sodium aluminum telluride NaAlTe2 (No. 122), against: water; G0W0 from r2SCAN; theoretical Eg^G₀W₀: 3.77 eV
Cu2CdSnTe2S2 (C2); r2SCAN; V/N: 25.4 Å3/atom
brownmillerite-type In2Sr2O5; r2SCAN; electronic contribution to the dielectric constant from r2SCAN: 3.86
neodymium yttrium chromium oxide Nd8YCr7O24 (No. 2); r2SCAN+U; ρ_calc: 6.89 g/cc; signed distance to the hull of all other phases (positive above): 34 meV/atom
Si3As4 (No. 215); QSGW with the vertex; Eg (QSGW with vertex corrections): 1.14 eV; minimum direct band gap from QSGW with vertex corrections: 1.20 eV
La4AsS3 (No. 139); r2SCAN+rVV10; ρ_calc: 5.74 g/cc; signed distance to the hull of all other phases (positive above): 3 meV/atom; cohesive energy (E_coh): 5.97 eV per atom; density of states at the Fermi level: 0.49 per eV per atom
Ti-Zn compound Ti6Zn7 (No. 166); r2SCAN; shear modulus G: 74 GPa; modulus of elasticity: 184 GPa
Ca5Sn3O (I4/mcm), (112) surface; r2SCAN; work function Φ: 2.85 eV
magnesium aluminum oxide Mg7Al22O40 (No. 8), ion: Mn2+; a hybrid's calculation of manganese's light (HSE06 ΔSCF on r2SCAN+U's structure, scaled to measurement); Mn²⁺ emission energy: 2.246 eV
Sc2ZnO4 spinel; HSEsol; V/N: 11.6 Å3/atom
ZnAg2P2S6 (No. 15); HSE06+D3; net magnetic moment μ: 0.00 μ_B/atom
cubic Laves phase W2Hf(311) surface; BEEF-vdW, on RPBE's structures; ΔE_ads of H* (DFT, BEEF-vdW): -0.98 eV
lanthanum beryllium aluminum sulfide La3BeAlS7 (No. 173), (10-10) slab; the study of adsorption in HSE06 (starting from r2SCAN's structures); HSE06 adsorption energy of CO: -0.34 eV
NaLi7Mg48Sc8O64 (I4/mmm); r2SCAN; formation energy per atom: -3.03 eV per atom
dysprosium nickel phosphide DyNi2P2 (No. 139), (102) slab, no spin; r2SCAN; surface energy γ: 1.30 J/m²
magnesium nickel oxide MgNi4O8 (No. 166); HSE06; theoretical band gap: 1.88 eV
magnesium mercury sulfide MgHgS2 (No. 122), (102) slab; r2SCAN; surface energy γ: 0.45 J/m²
barium vanadium oxide Ba3V2O7 (No. 139), (001) slab; r2SCAN; work function Φ: 1.24 eV
zirconium rhodium silicide Zr3Rh4Si4 (No. 71); r2SCAN; shear modulus G: 96 GPa; modulus of elasticity: 248 GPa
zincblende InP (No. 216), interstitial Si atom; r2SCAN+rVV10 (remark: with one P atom pushed out of its site, with the framework broken); binding energy of a single interstitial Si atom: -3.59 eV
Sr-Ag-Cd compound Sr2AgCd (No. 38); r2SCAN+rVV10; ρ_calc: 4.98 g/cc; signed distance to the hull of all other phases (positive above): 21 meV/atom; cohesive energy (E_coh): 2.37 eV per atom; density of states at the Fermi level: 0.69 per eV per atom
cerium rhodium arsenide CeRh2As2 (No. 129), (100) slab; r2SCAN; work function Φ: 3.96 eV
magnesium aluminum oxide MgAl10O16 (No. 160); HSE06; theoretical band gap: 6.61 eV
Ca-Ac-Al compound CaAcAl (No. 194), (10-12) slab; r2SCAN; surface energy γ: 0.87 J/m²